At the GAM level, Fe₂PdPtTe₈ (iron palladium platinum telluride) (C2/m, #12) shows a calculated band gap of 0.00 eV.

At the HSE06 level, SrAgAs (strontium silver arsenide) (I4₁md, #109) shows a calculated band gap of 0.27 eV.

At the r2SCAN+SOC level, La₂Au₃Al₄Ge (lanthanum gold aluminum germanide) (P-4m2, #115) (-2% uniaxial strain along [100]) shows a calculated band gap of 0.00 eV.

According to mTASK, Mg₂Cd₅Te₇ (magnesium cadmium telluride) (R3m, #160) has a calculated band gap of 2.42 eV.

According to DD-r2SCANH, Mg₃Hg₂Se₅ (magnesium mercury selenide) (I-4m2, #119) has a calculated band gap of 1.60 eV.

According to r2SCAN+D4+SOC, C₁₂H₈AuN₅O₃ (C2, #5) (+1.5% biaxial strain in the (001) plane, other dimensions held) has a calculated band gap of 1.46 eV.

According to HISS, intermetallic Rh₂Pt₂Ni₃Al₇ (P4/mmm, #123) has a calculated band gap of 0.00 eV.

According to MS-PBEl, Cu₄CdSnS₆ (copper cadmium tin sulfide) (P2/m, #10) has a calculated band gap of 0.00 eV.

According to HSE06, In3Al2Sb3As2 (Cm) (+2% biaxial strain in the (001) plane) has a calculated band gap of 0.72 eV.

At the HSE06 level, Mg₂Zn₅STe₆ (Cm, #8) (on the lattice of Mg2Cd5STe6) shows a calculated band gap of 1.65 eV.

At the HSE06 level, Li₃BiO₄ (lithium bismuth oxide) (I-43m, #217) shows a calculated band gap of 2.92 eV.

At the r²SCAN level, intermetallic Zr₆CuZn (Pm-3, #200) shows a calculated band gap of 0.00 eV.

According to HSE06, Ni₈GaGe₂ (nickel gallium germanide) (Immm, #71) has a calculated band gap of 0.00 eV.

At the QSGW level, Na₂PtO₃ (sodium platinum oxide) (C2/m, #12) shows a calculated band gap of 4.22 eV.

At the HSE06 level, SrCa3SiGe (Pm) shows a calculated band gap of 0.82 eV.

At the PBEsol level, Cs3LuF6 (Fm-3m) (on the lattice of Cs3ScF6) shows a calculated band gap of 4.98 eV.

According to PBE0@PBE, anti-CdCl2-type cesium oxide (+1.5% biaxial strain in the (0001) plane) has a calculated band gap of 2.93 eV. When unstrained Cs2O (R-3m) is measured, the band gap is 2.0 eV (approximate).

According to HISS, intermetallic Au₅Zn₃ (P4/mmm, #123) (at 5 GPa) has a calculated band gap of 0.00 eV.

At the evGW0@PBEsol level, platinum disulfide (R-3m, #166) (at 4 GPa) shows a calculated band gap of 1.71 eV. Experiment gives PtS2 (P-3m1) at ambient pressure a band gap of 0.95 eV.

At the HSE06 level, LiMnN (lithium manganese nitride) (Pmn2₁, #31) shows a calculated band gap of 0.00 eV.

At the HISS level, Nb3Ru5Ni4 (Pmmm) (-3% biaxial strain in the (100) plane, other dimensions held) shows a calculated band gap of 0.00 eV.

At the HSE06+D3(BJ) level, C24H18N6 (P-1) shows a calculated band gap of 0.47 eV.

At the PBEsol level, layered perovskite Ca₃Ti₂O₇ (+1.5% biaxial strain in the (001) plane, other dimensions held) shows a calculated band gap of 2.52 eV. When unstrained Ca3Ti2O7 (Cmc21) is measured, the band gap is 3.94 eV (single crystal, 300 K, optical absorption).

At the r2SCANh level, elpasolite cesium sodium scandium chloride (on the lattice of Cs2NaTbCl6) shows a calculated band gap of 5.25 eV.